Measurements on NaSbO3 (R-3) find a volume of 12.92 Å³/atom (diffraction).
Task: estimate the r2SCAN result for cubic perovskite sodium antimonate.
Answer: V/N 11.9 Å³/atom

Task: estimate the LDA result for Ta2O5 (tantalum pentoxide) (space group Cmmm) (-1% biaxial strain in the (010) plane).
Answer: hole eff. mass (directional harmonic avg.) 2.041 m_e, total energy per atom referenced to zero strain 5.014 meV per atom and average in-plane stress (σxx + σyy)/2 (tensile > 0) -5.635 GPa

Task: estimate the LDA result for B20 nickel monosilicide.
Answer: density of states within about 0.2 eV of the Fermi energy 0.318 states/eV per atom

Task: estimate the PBEsol result for HfZrO4 (space group C2).
Answer: V/N 10.9 Å³/atom

Q: What does PBE give for HfZr2N3 (space group I4/mmm)?
A: The E_form is -1.76 eV per atom.

Task: estimate the PBEsol result for MgCd2SeTe2 (space group Cm) (+3% uniaxial strain along [010], other dimensions held).
Answer: softest optical mode frequency at q = 0 (negative if unstable) 41.42 cm⁻¹

Experiment gives BaIrO3 (Pm-3m) a volume of 13.79 Å³/atom (diffraction).
Q: What does PBEsol give for cubic perovskite barium iridate?
A: The V/N is 12.9 Å³/atom.

Task: estimate the r2SCAN result for a freestanding sheet of Bi3AsSe3Te3 (remark: doubtful).
Answer: electron affinity χ 4.70 eV

Experiment gives CoAl (Pm-3m) a formation enthalpy of -26.4 kcal/mol (CsCl type).
Q: What does LDA give for B2 cobalt aluminide (space group Pm-3m)?
A: The E_form is -0.69 eV per atom.

Task: estimate the r2SCAN result for Si2C3 (space group I-4m2).
Answer: V/N 9.4 Å³/atom

Q: What does PBEsol give for TlGaPAs (space group P2221)?
A: The configurational energy (Pmm2 ordering taken as zero) is -0.108 meV per atom.

Task: estimate the PBE+rVV10L result for Zr2NS (space group P4/mmm).
Answer: computed band gap Eg 0.00 eV